## Hg2In3 (I-43d)
r²SCAN, harmonic results
lowest optical phonon at Γ (negative if imaginary) by r2SCAN: -13 cm⁻¹
highest phonon at Γ without the LO shift by r2SCAN: 122 cm⁻¹
lowest phonon among the waves that double the cell (negative if imaginary) by r2SCAN: -13 cm⁻¹
top of the phonon spectrum by r2SCAN: 123 cm⁻¹

## Ge2As2Te5 (P3m1)
HSE06 results
remark: without spin-orbit coupling
calculated band gap: 0.1 eV

## ordered In₀.₅Al₀.₅P (Pna2₁, orthorhombic)
HSEsol results
calculated least direct gap: 2.44 eV
calculated band gap with spin-orbit coupling: 2.42 eV
density: 3.77 g/cm³
energy above competing phases: 2 meV/atom
expt.: In0.5Al0.5P (alloy, F-43m): smallest direct gap 2.61 eV (film, 6e+17 carriers per cm³, p-type cladding layer in laser structure, photoreflectance); In0.5Al0.5P (zincblende random alloy, F-43m): smallest direct gap 2.6 eV (film, low-temperature optical absorption)

## chromium ruthenium boride (CrRu₅B₁₂) (P6̄2m, hexagonal), spin-orbit: if heavy
anisotropic Eliashberg theory in r²SCAN results
superconducting temperature by anisotropic Eliashberg theory in r2SCAN, with any correction for spin-orbit coupling: 0.0 K

## aluminum antimonide (AlSb) (P6₃mc, hexagonal), (213̄0) face
r2SCAN results
surface energy: 0.7 J/m2

## molybdenum oxide (MoO₃) (Amm2, orthorhombic), gap: G0W0
the Bethe-Salpeter equation (on r²SCAN's bands, from G0W0's gap) results
calculated photon energy of the first bright exciton (counted from G0W0's gap): 3.53 eV

## Al2MoO6 (P42/mnm)
r²SCAN+U results
magnetic moment: 0.0 μB/atom

## ZnB₂S₄ (I4̄, tetragonal)
HSE06 results
calculated least direct gap: 3.71 eV